First-principles data

Q: What does HSE06 give for CaB2O4 [P63]?
A: The calculated least direct gap is 7.83 eV.

Q: What does HSE06 give for IrP2 [P21/c]?
A: The calculated least direct gap is 2.19 eV, the density is 9.37 g/cm³ and the energy above competing phases is -133 meV/atom.
When it is measured, the density is 9.33 g/cm³ (arsenopyrite, 298 K).

Task: estimate the r2SCANh result for rock-salt SrTe.
Answer: calculated least direct gap 3.44 eV, calculated band gap with spin-orbit coupling 2.38 eV, density 4.74 g/cm³ and energy above competing phases -343 meV/atom
In the lab, it shows a smallest direct gap of 3.6 eV (optical spectroscopy) and a density of 4.83 g/cm³ (rock-salt).

Q: What does HSE06 give for MgBiSiBO6 [P21/c]?
A: The calculated least direct gap is 4.81 eV, the density is 5.84 g/cm³ and the energy above competing phases is 77 meV/atom.

Q: What does HSE06 give for Li3AgNb4O12 [Im-3]?
A: The calculated least direct gap is 3.33 eV, the calculated band gap with spin-orbit coupling is 3.22 eV, the density is 5.32 g/cm³ and the energy above competing phases is 44 meV/atom.

Task: estimate the HSE06 result for BeAlAsSe [R3m].
Answer: calculated least direct gap 3.16 eV and calculated band gap with spin-orbit coupling 2.11 eV

Q: What does HSE06 give for NiZnSe2 [Pmm2]?
A: The calculated least direct gap is 1.90 eV.

Task: estimate the HSE06+D3 result for C10H17 [P-1].
Answer: calculated least direct gap 3.77 eV

Task: estimate the HSE06 result for Ge2SbTe2 [R3m].
Answer: calculated least direct gap 0.61 eV

Q: What does HSE06 give for Al3MgNOF12 [P1]?
A: The calculated least direct gap is 3.92 eV.

Q: What does r2SCAN+rVV10 give for Ge4O3F9 [R3]?
A: The calculated least direct gap is 1.12 eV.

Q: What does HSE06 give for zinc-blende SnC [F-43m]?
A: The calculated least direct gap is 1.64 eV, the calculated band gap with spin-orbit coupling is 1.62 eV, the density is 6.83 g/cm³ and the energy above competing phases is 804 meV/atom.

Q: What does HSE06 give for TaLuSr2N4 [P2/c]?
A: The calculated least direct gap is 1.78 eV, the density is 8.43 g/cm³ and the energy above competing phases is 129 meV/atom.

Task: estimate the HSE06 result for AlLiSiTe4 [I-4].
Answer: calculated least direct gap 2.64 eV

Q: What does HSE06 give for MgHg2S3 [Imm2]?
A: The calculated least direct gap is 1.54 eV.

Q: What does r2SCANh give for CdGaSb3 [Pna21]?
A: The calculated least direct gap is 1.40 eV, the calculated band gap with spin-orbit coupling is 1.26 eV, the density is 5.54 g/cm³ and the energy above competing phases is 31 meV/atom.

Q: What does HSE06 give for HgSi18C18 [P3m1]?
A: The calculated least direct gap is 1.09 eV.

Task: estimate the HSE06 result for claudetite (As2O3) [P21/c].
Answer: calculated least direct gap 5.23 eV
When it is measured, the band gap is 4.0 eV (monoclinic).

Q: What does HSE06 give for PbReO4F [P-1]?
A: The calculated least direct gap is 4.46 eV and the calculated band gap with spin-orbit coupling is 4.30 eV.

Q: What does r2SCANh give for BeZnSi2N4 [I-4]?
A: The calculated least direct gap is 4.97 eV, the density is 4.20 g/cm³ and the energy above competing phases is 54 meV/atom.

Q: What does HSE06 give for Fe5O4S [P63/mmc]?
A: The calculated least direct gap is 1.98 eV.

Task: estimate the HSE06 result for K3Ga3Sn12Ge8 [Pm-3n].
Answer: calculated least direct gap 1.50 eV

Q: What does HSE06 give for PtNiNa4O4 [Pmmm]?
A: The calculated least direct gap is 2.96 eV.

Task: estimate the r²SCAN result for Ca2Hf7O16 [R-3].
Answer: calculated least direct gap 5.00 eV